{"compound": "CdZn₂Te₃", "space_group": "P3m1, no. 156", "method": "GW (G0W0@LDA)", "calculated min. direct gap [eV]": 1.661}
{"compound": "Al3P2As", "space_group": "P3m1", "system": "-1.6% biaxial strain in the (0001) plane", "method": "MACE-MPA-0 (machine-learned potential)", "average volume per atom [Å³ per atom]": 21}
{"compound": "CaHfNi₂C₂", "space_group": "P4̄m2, no. 115", "system": "(001) biaxial strain, ε = -1%", "method": "LDA", "a [Å]": 3.493, "lattice parameter c [Å]": 6.598, "crystallographic density D_x [g/cm3]": 7.426, "⟨d_NN⟩ [Å]": 1.968, "minimum first-shell coordination distance d_min of C [Å]": 1.748, "distance from carbon to the furthest atom in its first coordination sphere [Å]": 1.748}
{"compound": "AuCuSn₂", "space_group": "R3, no. 146", "method": "LDA", "remark": "doubtful: it includes the strain energy of another functional's geometry", "formation energy from the elements [eV/atom]": -0.1}
{"compound": "fcc nickel", "method": "WC", "remark": "doubtful", "magnetic moment [Bohr magnetons per atom]": 0.6, "measured": "saturation moment per atom = 0.6 μB (bulk)"}
{"compound": "zirconium dialuminide", "space_group": "Fd3̄m, no. 227", "method": "PBEsol", "remark": "doubtful: differences from other cells or methods may come from unequal k-meshes, smearings or other settings; without LO-TO splitting", "ω_max(Γ) [cm⁻¹]": 484}
{"compound": "cubic double perovskite Sr₂GaSbO₆", "method": "HSE06@PBE", "calculated energy gap [eV]": 2.8, "measured": "Sr2GaSbO6 (B-site ordered tetragonal double perovskite, I4/m): band gap = 3.83 eV (powder, 300 K, diffuse reflectance)"}
{"compound": "HfSnO4", "space_group": "Pmma", "system": "-3% biaxial strain in the (100) plane", "method": "r²SCAN", "distance from tin to the furthest atom in its first coordination sphere [Å]": 2.085, "perpendicular strain ε_⊥ along the (100) normal [%]": 2.152}